DFT results

compound; space group; system; experiment; theory; remark; V/N [Å3/atom]
tetragonal Ir3Ca2As4; P4mm; -1.5% uniaxial strain along [001]; -; TM; -; 18.5
rhombohedral MgPrPO; R-3m; -; -; DFT-PBEsol; -; 18.3
rhombohedral Ga4AlNAs4; R3m; -; -; DFT-r2SCAN; -; 20.2
monoclinic BiAlSe; P21/m; -; -; rev-vdW-DF2; -; 29.8
monoclinic ZnHg5S2Te4; Cm; -; -; DFT-r2SCAN; -; 31.0
hexagonal AlFe3Ge2; P6/mmm; spins alternating (0001) planes; -; DFT-r2SCAN; -; 14.6
Cu2In2S3Te; C2; -; -; DFT-r2SCAN; -; 23.2
trigonal RuSrTeO6; P312; -0.75% biaxial strain in the (0001) plane; -; DFT-r2SCAN; -; 14.1
Ti2Nb2B3; R-3m; -; -; OFR2; -; 12.9
LaAuO2; Pnnm; -; -; CHGNet 0.3.0 (machine-learned potential); -; 18.2
cubic Li9NSe3; Pm-3m; -; -; MACE-MPA-0+D3(BJ) (machine-learned potential); -; 13.1
orthorhombic In5Sc3; Cmmm; -; -; r2SCAN+SOC; -; 22.5
AlMn2B2 MAB phase; Cmmm; +1.2% biaxial strain in the (100) plane; unstrained AlMn2B2 (Cmmm): volume 9.35 Å³/atom (diffraction); HISS; doubtful; 9.0
BiTe; F-43m; -; BiTe (P-3m1): volume 33.89 Å³/atom (diffraction); GFN1-xTB (tight binding); -; 45.5
tetragonal Al3FeSc4; P4/mmm; -; -; DFT-PBEsol; -; 17.7
Ca4Bi2O; I4/mmm; +1.5% biaxial strain in the (100) plane; -; DFT-HSE06; -; 27.2
tetragonal Zn4O3Se; I-42m; -; -; DFT-PBEsol; -; 13.9
cubic W2Ta12TiZr; Fm-3; +1% uniaxial strain along [110]; -; CHGNet 0.3.0 (machine-learned potential); -; 18.5
hexagonal PbAg2GeO4; P-6m2; -; -; DFT-r2SCAN; -; 15.9
tetragonal NbTiSb; I4mm; -; -; HSEsol+SOC; -; 17.9
RhPt8; I4/mmm; +0.75% uniaxial strain along [001]; -; r2SCAN+SOC; -; 15.2
orthorhombic PtSi4; Ccce; at 5 GPa; -; PET-OMAD-S (machine-learned potential); -; 14.6
triclinic GaHgBr4; P-1; +3% biaxial strain in the (001) plane; -; r2SCAN+D3(BJ); -; 32.6
FrRbNaSb; P-3m1; -; -; B1WC; -; 43.2
cubic NiPt; P213; -; -; DFT-r2SCAN; -; 13.6
rhombohedral WY6O12; R-3; -; volume 13.45 Å³/atom (diffraction); DFT-r2SCAN; -; 13.5
orthorhombic V5NbC2As2; Amm2; -; -; PET-OMat-S (machine-learned potential); -; 12.6
tetragonal Pd5CoSi3; I-4m2; -; -; DFT-HSE06; -; 14.5
orthorhombic NiCuSbS3; P212121; -0.5% biaxial strain in the (001) plane; -; DFT-PBEsol; -; 17.7
rhombohedral Ni2AgIO6; R3; +2% biaxial strain in the (0001) plane; -; DFT-PBEsol; not the ground state; 11.5
MnCoNi6; Pmm2; +1.5% uniaxial strain along [001]; -; DFT-PBEsol; -; 10.7
tetragonal ordered Cs0.5Na1.5S; P-4m2; -; -; SevenNet-0 (machine-learned potential); -; 29.9